Task: estimate the GGA-PBEsol result for lithium chloride in Immm, no. 71 (under +1.5% of biaxial strain in the (110) plane).
Answer: calculated widest gap near the Fermi level 6.160 eV and calculated gap between filled and empty levels 6.160 eV
As measured, unstrained LiCl (Fm-3m) has a band gap of 9.4 eV.

Q: What does GGA-PBE give for a (11-20)-oriented surface of Hg2SeTe in R3m, no. 160 (11.2 Å film) (remark: doubtful: it includes the strain energy of another functional's geometry)?
A: The surface energy is 0.1 J/m².

Task: estimate the SevenNet-0+D3(BJ) (machine-learned potential) result for ZrSnS4 in P2/m, no. 10.
Answer: lowest optical phonon at the zone centre (negative if imaginary) 68.74 cm⁻¹

Q: What does PET-OMAD-S (machine-learned potential) give for a (100)-oriented surface of Pd2GeSi in Pmn21, no. 31 (5.2 Å film)?
A: The surface energy is 1.4 J/m².

Task: estimate the revPBE result for neutral gallium on the indium site (site 2 of 2) in InGaAlAs3 in Pmm2, no. 25 (24-atom cell).
Answer: calculated widest gap near the Fermi level 0.854 eV and calculated gap between filled and empty levels 0.854 eV

Q: What does DFT-LDA give for a (110)-oriented surface of Heusler MnRh2Sn (8.8 Å film)?
A: The magnetic moment is 1.1 μB per atom.

Q: What does SCAN give for a free-standing 2D crystal of antimony(III) sulfide in R-3m, no. 166 (3 layers)?
A: The hole mass (harmonic mean over directions) is 0.813 m_e.

Q: What does DFT-LDA give for the neutral copper interstitial in GaAl2PAs2 in Cm, no. 8 (36-atom cell, from the pure elements) (remark: doubtful: it includes the strain energy of another functional's geometry)?
A: The formation energy is 1.7 eV.

Q: What does AM05 give for P substituting for Se in B2CSe in R3m (1 in 7) (remark: doubtful: the moment doesn't fit the electron count, so bands are partly filled on this k-mesh)?
A: The net spin moment of the cell is 0.556 μB and the largest spin moment on one atom is 0.035 μB.

Q: What does PBE+D3(BJ) give for Sb4Se3Te3 in Pm, no. 6?
A: The hole mass (harmonic mean over directions) is 0.386 m_e.

Task: estimate the GGA-PBEsol result for GaAl4N5 in R3m.
Answer: calculated widest gap near the Fermi level 2.819 eV and calculated gap between filled and empty levels 2.819 eV

Task: estimate the GGA-PBE result for Hf substituting for Ta (site 3 of 3) in Ta5NbC6 in P2/m (1 in 10).
Answer: density of states within about 0.4 eV of the Fermi level 0.315 states/eV per atom

Task: estimate the GGA-PBE result for Cd8S4Te3Se in P3m1, no. 156.
Answer: energy of mixing from Cd2SSe and Cd2STe in the P3m1 structure 1.597 meV/atom

Q: What does r²SCAN give for neutral cobalt on the nickel site in CoNi in R-3m, no. 166 (32-atom cell, Ni-rich)?
A: The formation energy is -0.1 eV.

Task: estimate the SevenNet-0 (machine-learned potential) result for a (010)-oriented surface of In6P3Sb2As in Cm, no. 8 (19.5 Å film).
Answer: surface energy 0.3 J/m²

Q: What does GGA-PBE give for InGaAlP3 in P3m1?
A: The elastic constant C13 is 36.25 GPa, the elastic constant C33 is 147.7 GPa and the elastic constant C44 is 36.36 GPa.